DFT results

| formula | space group | case | functional | result | experiment |
|---|---|---|---|---|---|
| Tl2MnGe2O6 | Fdd2 | - | PBE+U | magnetic moment 0.46 μB/atom | - |
| Sr3CrN3 | P63/m | +3% uniaxial strain along [0001] | PBE | density of states within about 0.4 eV of the Fermi level 0.285 states/eV per atom; energy relative to the unstrained cell 4.287 meV/atom; uniaxial stress, positive in tension 2.307 GPa | - |
| Sb2IrCoO6 | P4mm | - | rev-vdW-DF2 | computed band gap 0.00 eV | - |
| HfZrN2 | C2 | on the lattice of HfNbN2 | r2SCAN | density of states within about 0.4 eV of the Fermi level 0.273 states/eV per atom | - |
| TaN | P63mc | - | PW91 | volume 13.2 Å³/atom | TaN (P6/mmm): volume = 11.28 Å³/atom (diffraction) |
| zirconium(IV) silicate | F-43m | - | PBE+U | bulk modulus 103 GPa | ZrSiO4 (phase not stated): bulk modulus = 228 GPa |
| ZnCd3Se4 | I-42m | -0.8% uniaxial strain along [110] | PBE+D3(BJ) | mean transverse strain 0.385 % | - |
| Zr2Ti4NbN7 | R-3m | +1.5% biaxial strain in the (0001) plane | PBE | lattice constant a 3.142 Å; lattice constant c 52.46 Å; density 6.272 g/cm³; mean distance to the nearest neighbour 2.193 Å; shortest distance from Zr to its first shell of neighbours 2.254 Å; longest distance from Zr to its first shell of neighbours 2.262 Å | - |